r2SCAN predicts that Ca4Cu3Si [Pmm2] has a volume per atom of 24.0 Å³/atom.
r2SCAN predicts that Sc6C3Se2 [C2/m] has a volume per atom of 17.3 Å³/atom.
r²SCAN+rVV10 gives Ag8Cu8Zn8RhSn7Se32 [C2] a volume per atom of 24.0 Å³/atom.
HSE06 predicts that Sr3Ga8Sn(SeO3)16 [P1] has a volume per atom of 14.0 Å³/atom.
r2SCAN predicts that Ba3PtGa2 [C2/c] has a volume per atom of 33.3 Å³/atom.
r2SCAN predicts that ZnAl35As36 [P-3m1] (no spin) has a volume per atom of 18.1 Å³/atom.
r2SCAN predicts that Ca3Pd4As4 [Pmmm] has a volume per atom of 20.1 Å³/atom.
r2SCAN gives ZrNbN [P4/nmm] a volume per atom of 14.5 Å³/atom.
HSE06 gives Li4WO5 [P-1] a volume per atom of 8.9 Å³/atom.
r2SCAN predicts that BaSr7Cr8O32 [P1] has a volume per atom of 14.6 Å³/atom.
r2SCAN predicts that Li3LaPd2 [P6/mmm] has a volume per atom of 18.6 Å³/atom.
As measured, HoRh2 (Fd-3m) has a volume of 17.06 Å³/atom (diffraction). r2SCAN gives HoRh2 [Fd-3m] a volume per atom of 17.3 Å³/atom.